Simulation summary

With r2SCAN, we obtain for tetragonal RhZrTi4 (P4/mmm) an atomic volume of 17 A^3/atom. Calculations on monoclinic B4N2AsP (Pm) (4.5 GPa) with r2SCAN+rVV10 yield an atomic volume of 9 A^3/atom. With r2SCAN, we obtain for trigonal ordered Cd0.75Mg0.25S0.75Se0.25 (P3m1) an atomic volume of 26 A^3/atom. With r2SCAN, we obtain for monoclinic ordered In0.6Al0.4As0.6P0.4 (Cm) an atomic volume of 25 A^3/atom. With B3PW91, we obtain for BSi2As (I-42d) (+0.75% biaxial strain in the (001) plane) an atomic volume of 16 A^3/atom. With PET-OMat-S (machine-learned potential), we obtain for Ti2VSi3 (Amm2) an atomic volume of 14 A^3/atom. With PET-OMAD-S (machine-learned potential), we obtain for monoclinic GaLaSe2 (P2_1) (1 GPa) an atomic volume of 24 A^3/atom. In the lab, AlCuO2 (R-3m) shows a volume of 10.04 Å³/atom (diffraction). With PBEsol, we obtain for β-AlCuO2 an atomic volume of 11 A^3/atom. Calculations on Ga5Al2SbAs6 (R3m) with MACE-MPA-0 (machine-learned potential) yield an atomic volume of 24 A^3/atom. With r2SCAN, we obtain for orthorhombic V2TiSb (Ama2) an atomic volume of 16 A^3/atom. In experiments on ZnAu (Pm-3m), the volume is 15.48 Å³/atom (diffraction). With HSE12, we obtain for cubic ZnAu (P2_13) an atomic volume of 16 A^3/atom. With LDA, we obtain for rhombohedral LaHBrI (R3m) (2 GPa) an atomic volume of 24 A^3/atom. Calculations on tetragonal BiTaTi2 (P4/mmm) with PBEsol yield an atomic volume of 18 A^3/atom. Calculations on hexagonal RhScMg (P-62m) with vdW-DF3-opt1 yield an atomic volume of 18 A^3/atom. Calculations on orthorhombic Ba3SeTe2 (Immm) with PET-OMat-S (machine-learned potential) yield an atomic volume of 42 A^3/atom. Calculations on tetragonal NiFeHfSi2 (I-4m2) with PET-OMat-S (machine-learned potential) yield an atomic volume of 13 A^3/atom. With PET-OMAD-S (machine-learned potential), we obtain for rhombohedral Al3Ga4Sb7 (R3m) an atomic volume of 29 A^3/atom. Calculations on trigonal Mg2Ag2Sr3P4 (P-3m1) (ε_biax = +2% in the (10-10) plane) with PET-OMAD-S (machine-learned potential) yield an atomic volume of 23 A^3/atom. With MACE-MPA-0 (machine-learned potential), we obtain for tetragonal PbSn4Se5 (I4/m) an atomic volume of 28 A^3/atom. With r2SCAN, we obtain for tetragonal IrLaCa2Ba (P4/mmm) an atomic volume of 38 A^3/atom. Calculations on tetragonal ordered Zr0.5Ti1.5Ta (P4/mmm) with r2SCAN yield an atomic volume of 18 A^3/atom. Calculations on hexagonal NbRbS2 (P-6m2) with PBEsol yield an atomic volume of 20 A^3/atom. Experimentally, CuAlS2 (I-42d) has a volume of 18.38 Å³/atom (diffraction). With r2SCAN, we obtain for chalcopyrite CuAlS2 (I-42d) an atomic volume of 18 A^3/atom. With SevenNet-0 (machine-learned potential), we obtain for orthorhombic ordered ScGa0.5Al0.5 (Pmma) (remark: doubtful: it relaxed to a cell whose proportions differ from the given one's by over 8%) an atomic volume of 19 A^3/atom. As measured, In2CdO4 (Fd-3m) has a volume of 13.75 Å³/atom (diffraction). With PBEsol, we obtain for tetragonal In2CdO4 (P-42m) an atomic volume of 17 A^3/atom. Calculations on tetragonal BiSnAg4 (P4/mmm) with HSE06 yield an atomic volume of 21 A^3/atom. Calculations on orthorhombic ZnCuSb (Cmcm) with optPBE-vdW yield an atomic volume of 20 A^3/atom. Calculations on orthorhombic PtRuMoTa (Ama2) with SG4 yield an atomic volume of 15 A^3/atom. With r2SCAN, we obtain for orthorhombic RuZr2Si2 (Immm) an atomic volume of 17 A^3/atom. Calculations on cubic InScCaMg (F-43m) with rev-vdW-DF2 yield an atomic volume of 25 A^3/atom. Calculations on Sr2GeO4 (P21/m) (at 4 GPa) with PET-OMAD-S+D3(BJ) (machine-learned potential) yield an atomic volume of 14 A^3/atom. With PET-OMat-S (machine-learned potential), we obtain for Heusler Co2MnGe an atomic volume of 12 A^3/atom.